First-principles data

Compound; Space group; Case; Method; Remark; Result; measured
cubic PbTiO₃; -; at 7.5 GPa; PBEsol; -; V/N 11.6 Å3/atom; PbTiO3 (P4mm) at ambient pressure: volume = 12.66 Å³/atom (90 K, diffraction)
Pb2GeSi5; Cm; -; PBEsol; -; "density ρ 5.352 g cm⁻³; avg. NN distance r_NN 2.459 Å; a-axis lattice constant 8.114 Å; length of lattice vector b 8.253 Å; lattice constant c 5.815 Å; lattice parameter β (conventional cell) 90.87 deg"; -
tetragonal RuPt₂Ni; P4/mmm; -3.6% [110] uniaxial strain, lateral dimensions fixed; PBE; -; theoretical VBM–CBM gap 0.00 eV; -
geikielite (MgTiO3); R-3; -2% biaxial strain in the (0001) plane; rigid-ion Morse (force field); -; "strain-induced change in total energy 10.95 meV/atom; mean biaxial stress (tension positive) -8.530 GPa"; -
VNbCN; P3m1; -; PBE; -; "density ρ 6.962 g cm⁻³; avg. NN distance r_NN 2.145 Å; a-axis lattice constant 2.912 Å; lattice constant c 5.517 Å; average distance from the V site to its 6 nearest neighbors 2.124 Å"; -
GaAlB2N4; Amm2; -; SevenNet-l3i5+D3(BJ) (machine-learned potential); -; bulk modulus B 257 GPa; -
trigonal MgMnTe₂; P-3m1; -; PBE+U; not the ground state; largest atomic spin magnetic moment 4.453 μ_B; -
tetragonal ordered Hf₀.₂₅Zr₀.₇₅O₂; P-4m2; uniaxial [001] strain of -2.4%; LDA; -; theoretical VBM–CBM gap 3.79 eV; -
Zr2CSi; R-3m; at 2 GPa; PBE; -; DOS near E_F (about ±0.2 eV) 0.350 states/eV per atom; -
cubic PtPdSi; F-43m; biaxial ε_∥ = -1.5%, (001) plane; BLYP; -; theoretical VBM–CBM gap 0.00 eV; -
ordered GaTe₀.₅Se₀.₅; -; freestanding sheet; MACE-MPA-0 (machine-learned potential); without LO-TO splitting; highest optical phonon frequency at Γ 261 1/cm; -
cubic Ba₂ZrTiO₆; Fm-3m; +1.5% [110] uniaxial strain, lateral dimensions fixed; PBEsol; doubtful; hole effective mass (harmonic mean over directions) 1.201 m_e; -
monoclinic IrPdNi₂Si₄; Pm; -; PBEsol; -; V/N 13.1 Å3/atom; -
orthorhombic AlB₂N₂P; Amm2; -; LDA; doubtful: it includes the strain energy of another functional's geometry; enthalpy of formation -0.59 eV per atom; -
MgO; -; -; PBE; -; static dielectric constant ε_0 10.7; static permittivity = 9.65
tetragonal PbSnO₂; P4mm; +2% [001] uniaxial strain, lateral dimensions fixed; GLLB-SC; -; conduction-band effective mass 0.32 m_e; -